Calculations on Cs2NaLuBr6 in Fm-3m (on the lattice of Cs2NaLuCl6) with hybrid DFT (HSE06) yield a calculated band gap of 5.70 eV.

With LAK, we obtain for Mg2SeS in P-4m2 (2 + 2 superlattice) a calculated band gap of 3.93 eV.

With hybrid DFT (HSE06), we obtain for HgZn₅S₄Te₂ in R3 (applied [112̄0]–[0001] shear of +4.5%) a calculated band gap of 1.51 eV.

Calculations on Mg₃VO₄ in P2/c with DFT (PBEsol) yield a calculated band gap of 1.06 eV.

With DFT (r2SCAN), we obtain for Ge₈SiC in Imm2 a calculated band gap of 0.00 eV.

With BEEF-vdW, we obtain for TiPt2S2Se4 in P3m1 (at 4 GPa) a calculated band gap of 0.00 eV.

With HSEsol, we obtain for Ag₄OSe in P4mm a calculated band gap of 1.77 eV.

Calculations on SrO₂ in Cmcm with OFR2 yield a calculated band gap of 2.48 eV.

With hybrid DFT (HSE06), we obtain for TaNb₅As₂P₄ in Imm2 (-3% biaxial (001) strain at constant perpendicular cell length) a calculated band gap of 0.00 eV.

Calculations on MgGeTe2 in R-3m with revPBE0 yield a calculated band gap of 1.24 eV.

Calculations on wurtz-stannite CdCu₂SiS₄ with DD-r2SCANH yield a calculated band gap of 2.41 eV. Experimentally, it has a band gap of 2.45 eV (wurtz-stannite, 300 K, indirect).

Calculations on Hf₃PtS₃Se₅ in P3m1 (+2% biaxial strain parallel to (0001)) with HISS+SOC yield a calculated band gap of 1.13 eV.

With HISS, we obtain for Fe2Pd2Al in R-3m a calculated band gap of 0.00 eV.

Calculations on LaCd₃Al₂ in P6/mmm with rev-vdW-DF2 yield a calculated band gap of 0.00 eV.

Calculations on ZrGeO4 in Cmmm with DFT (LDA) yield a calculated band gap of 1.27 eV.

Calculations on Ru₄CN₂O in P2/m with DFT (PBEsol) yield a calculated band gap of 0.00 eV.

Calculations on Ca₄Te₃O in Pm3̄m with PBEsol0 yield a calculated band gap of 3.04 eV.

Calculations on Cs₂K₂OIBr in I4mm with DSH yield a calculated band gap of 4.56 eV.

Calculations on Ca3In2Ga in Cmmm with DFT (r2SCAN) yield a calculated band gap of 0.00 eV.

With optB88-vdW, we obtain for Ni₂Sn in Fd3̄m a calculated band gap of 0.00 eV.

With r2SCAN+rVV10, we obtain for B4AlSb3As2 in Imm2 (+2.25% uniaxial strain along [001]) a calculated band gap of 0.00 eV.

Calculations on Sr₂CrNbO₆ in C2/m (pressurized to 2 GPa) with DFT (r2SCAN) (remark: not the ground state) yield a calculated band gap of 1.56 eV. In experiments on Sr2CrNbO6 (Fm-3m) at ambient pressure, the band gap is 2.36 eV (diffuse reflectance).

Calculations on BC8 Si (pressurized to 6 GPa) with DFT (r2SCAN) yield a calculated band gap of 0.00 eV. Measurements on Si (Ia-3) at ambient pressure find a band gap of 0.03 eV (far-infrared transmission).

Calculations on Ta₄TiC₂N₃ in P3m1 with DFT (PBEsol) yield a calculated band gap of 0.00 eV.

Calculations on Sc2PtPd in Fm-3m with DFT (LDA) yield a calculated band gap of 0.00 eV.

With hybrid DFT (HSE06), we obtain for Cr2GaB in P63/mmc a calculated band gap of 0.00 eV.

Calculations on Y4SbS3 in Cmmm with HISS yield a calculated band gap of 0.00 eV.

With DFT (LDA), we obtain for Zr2S4Br3Cl in P1 a calculated band gap of 1.25 eV.

Calculations on FeSi-type RuGe with HISS yield a calculated band gap of 0.84 eV. Experimentally, RuGe (P213) has a band gap of 0.15 eV (B20 cubic, ceramic, electrical resistivity).

Calculations on TlCu₃SeS in C2/m with hybrid DFT (HSE06) yield a calculated band gap of 1.04 eV.

Calculations on Hf₂SnS₂Se₄ in P3m1 (+2% [112̄0] uniaxial strain) with vdW-DF-cx yield a calculated band gap of 0.27 eV.

With mBEEF, we obtain for Ti₄Pt₄In₂BiSb in I4̄ (+4.5% strain along [110], no Poisson relaxation) a calculated band gap of 0.75 eV.